First-principles data

[HSE06@PBE] SnGa₄Se₇ [Pc], [001] axis strained uniaxially by -0.5%: computed minimum vertical band gap = 2.574 eV [measured: unstrained SnGa4Se7 (Pc): band gap = 2.55 eV]